formula; space group; case; theory; theoretical band gap E_g [eV]; expt.
tetragonal ZnSnBi2; #122; -; HSE06; 0.0; -
ZrNbTi2Ge2; I4mm; -; HSE06; 0.0; -
cubic barium disilicide; -; +2% biaxial strain in the (111) plane, other dimensions held; PBEsol; 0.0; unstrained BaSi2 (Pnma): band gap = 1.24 eV (diffuse reflectance)
tetragonal ZrTiNi2Ge4; #99; -; PBEsol+DMFT; 0.0; -